Simulation summary

PBE predicts that In2AlAsSb2 [P3m1, trigonal] has a cell parameter a of 4.480 Å, a c-axis lattice parameter of 10.97 Å, a mass density of 5.005 g cm⁻³, a ⟨dNN⟩ of 2.688 Å and a shortest interatomic distance of 2.661 Å.

PBEsol gives a Cu_Co center in Co3NiSi8 [Pm-3m, cubic] (sublattice concentration 1/6) a cell parameter a of 5.345 Å, an avg. dopant–NN distance (8 neighbors) of 2.380 Å and a lattice volume change on a per-atom basis of 1.286 %.

PBEsol predicts that Hf3TiC4 [C2/m] has a cell parameter a of 10.63 Å, a lattice constant b of 3.212 Å and a c-axis lattice parameter of 5.554 Å.

PBE predicts that Ga substituting for Si (next to 3 Si and 1 Sn) in Si2GeSn [P3m1] (12.5% Ga) has a cell parameter a of 4.076 Å, a c-axis lattice parameter of 6.905 Å, an avg. dopant–NN distance (4 neighbors) of 2.508 Å and a lattice volume change on a per-atom basis of 0.414 %.

PBE gives a Co_Li center in LiNaAg2O2 [C2/c, monoclinic] (sublattice concentration 1/4) a cell parameter a of 11.35 Å, a lattice constant b of 6.045 Å, a c-axis lattice parameter of 5.836 Å, an avg. dopant–NN distance (4 neighbors) of 1.987 Å and a lattice volume change on a per-atom basis of 1.265 %.

r²SCAN gives Sn3Si2 [Cm, monoclinic] a cell parameter a of 14.27 Å, a lattice constant b of 4.329 Å and a c-axis lattice parameter of 10.57 Å.

PBE gives a Mn_Li center in ferroelectric LN [R3c, rhombohedral] (25% Mn substitution) a cell parameter a of 5.235 Å, a c-axis lattice parameter of 14.04 Å, an avg. dopant–NN distance (6 neighbors) of 2.211 Å and a lattice volume change on a per-atom basis of 1.991 %.

r²SCAN predicts that GaAl2P2As [Imm2, orthorhombic] has a cell parameter a of 3.919 Å, a lattice constant b of 3.919 Å, a c-axis lattice parameter of 16.58 Å, a mass density of 3.397 g cm⁻³, a ⟨dNN⟩ of 2.389 Å and a shortest interatomic distance of 2.377 Å.

PBE gives hexagonal diamond (carbon) a cell parameter a of 2.509 Å, a c-axis lattice parameter of 4.176 Å, a mass density of 3.504 g cm⁻³, a ⟨dNN⟩ of 1.540 Å and a minimum pair distance r_min (H atoms omitted) of 1.540 Å. Measurements on it find a = 2.49, c = 4.144 Å (diffraction). Measurements on C (lonsdaleite, P63/mmc) find a density of 3.51 g/cm³.

PBE gives Sb substituting for Si (next to 3 Ge and 1 Si) in GeSi3 [R3m] (under +4.5% of biaxial strain in the (0001) plane ({111} on the underlying cubic axes), 1 in 21) a cell parameter a of 4.096 Å, a c-axis lattice parameter of 18.94 Å, an avg. dopant–NN distance (4 neighbors) of 2.672 Å and a lattice volume change on a per-atom basis of 0.299 %.

PBE+D3(BJ) gives SnHfS2Se2 [P3m1, trigonal] a cell parameter a of 3.705 Å, a c-axis lattice parameter of 11.98 Å, a mass density of 6.054 g cm⁻³, a ⟨dNN⟩ of 2.610 Å and an avg. distance from Se to its 3 NNs of 2.685 Å.

PBEsol gives an In_Zn center in Cu2ZnO4 [Fddd, orthorhombic] (sublattice concentration 1/4) a cell parameter a of 7.661 Å, a lattice constant b of 7.729 Å, a c-axis lattice parameter of 10.56 Å, an avg. dopant–NN distance (4 neighbors) of 2.070 Å and a lattice volume change on a per-atom basis of 2.498 %.